First-principles data

| formula | symmetry | case | lab value | theory | remark | result |
|---|---|---|---|---|---|---|
| In5GaAs2Sb4 | Cm | - | - | r2SCAN+D3(BJ) | - | energy of formation -0.24 eV per atom |
| Li2CoSnS4 | I-42m | - | - | PET-OMat-S (machine-learned potential) | - | shear modulus (Hill average) 20.50 GPa; Young's modulus (Hill average) 53.49 GPa; elastic constant C11 67.64 GPa; elastic constant C12 42.04 GPa; elastic constant C13 34.80 GPa; elastic constant C33 56.23 GPa |
| Si2Al | P4/mmm | - | - | AM05 | - | volume 15.2 Å³ per atom |
| KInF2Cl2 | P4/mmm | - | - | HSE06+BSE | - | binding energy of the lowest direct exciton 0.974 eV; reflectance at 589 nm 7.347 %; refractive index at 589 nm 1.744 |
| Mg3HfZrTiN6 | C2 | - | - | MACE-MPA-0 (machine-learned potential) | - | volume 11.0 Å³ per atom |
| RbY2InS4 | P-6m2 | - | - | HSE06 hybrid DFT | - | energy of formation -1.83 eV per atom |
| BaCaAg2As2 | P-3m1 | - | - | DFT (PBEsol) | - | volume 23.9 Å³ per atom |
| low-cristobalite GaPO4 | - | - | volume = 13.89 Å³/atom (diffraction) | r2SCAN meta-GGA | - | volume 14.0 Å³ per atom |
| Ca3PBrI2 | Pm | - | - | r2SCAN meta-GGA | - | energy of formation -1.78 eV per atom |
| Zn2Hg4Se5Te | P3m1 | biaxially strained by +2% in the (10-10) plane | - | r2SCAN meta-GGA | without LO-TO splitting | top optical phonon 210 cm⁻¹ |
| HfZr4Ag | P4/mmm | - | - | LDA (VWN) | - | density of states within about 0.2 eV of the Fermi level 1.143 states/eV per atom |
| fluorite-type ErH2 | - | biaxially strained by -1% in the (110) plane | - | r2SCAN meta-GGA | - | net moment 0.93 μB per atom |
| Sn2Ge2Se3Te | Pm | - | - | r2SCAN+rVV10 | - | lattice constant a 4.714 Å; lattice constant b 4.025 Å; lattice constant c 11.37 Å; density 5.752 g/cm³; mean distance to the nearest neighbour 2.652 Å; β of the conventional cell 90.02 ° |
| Ba2NiZn | R3m | - | - | HSE06 hybrid DFT | - | volume 36.4 Å³ per atom |
| FeCo2Ga4 | I4/mmm | - | - | HISS | doubtful: the cell isn't fully relaxed | net moment 0.78 μB per atom |
| wurtzite ZnO | P63mc | biaxially strained by -2% in the (10-10) plane | - | DFT (PBEsol) | - | lowest optical phonon at the zone centre (negative if imaginary) 84.48 cm⁻¹ |